First-principles data

[r2SCAN+rVV10] In3Se2Cl5 (R3): formation energy = -1.18 eV/atom
[r2SCAN+rVV10] Ti2Ga (P63/mmc): formation energy = -0.46 eV/atom; vs experimental value: formation enthalpy -117 kJ/mol (give or take 0.015, by high-temperature direct synthesis calorimetry)
[r2SCAN+D4] F7S2Sb (No. 1): formation energy = -1.83 eV/atom
[r2SCAN meta-GGA] Tl4BS3I (Cm): formation energy = -0.52 eV/atom
[HSE06 hybrid DFT] Cs2O12TiW3 (No. 166): formation energy = -2.37 eV/atom
[r2SCAN meta-GGA] AlBaF6K (No. 186): formation energy = -3.86 eV/atom
[r2SCAN meta-GGA] Na2AgAuF4 (P2/m): formation energy = -1.98 eV/atom
[r2SCAN meta-GGA] Bi2CuO6Sr2 (No. 139): formation energy = -1.78 eV/atom
[r2SCAN meta-GGA] Sr2GaHf2N5 (P3m1): formation energy = -1.36 eV/atom
[r2SCAN+rVV10] TlPb2InS4 (Cmmm): formation energy = -0.67 eV/atom
[r2SCAN+rVV10] Y3H2Te3 (R-3m): formation energy = -1.34 eV/atom
[r2SCAN+rVV10] As3SeZr2 (No. 99): formation energy = -1.12 eV/atom
[rev-vdW-DF2] potassium magnesium hydride (No. 221): formation energy = -0.34 eV/atom
[r2SCAN+D4] 1T-TiTe2 (P-3m1): formation energy = -0.83 eV/atom; vs experimental value: formation enthalpy -50.9 kcal/mol
[r2SCAN meta-GGA] C2MoSc (No. 194): formation energy = -0.45 eV/atom
[DFT (PBEsol)] Au3H7Li2V8 (No. 107): formation energy = -0.26 eV/atom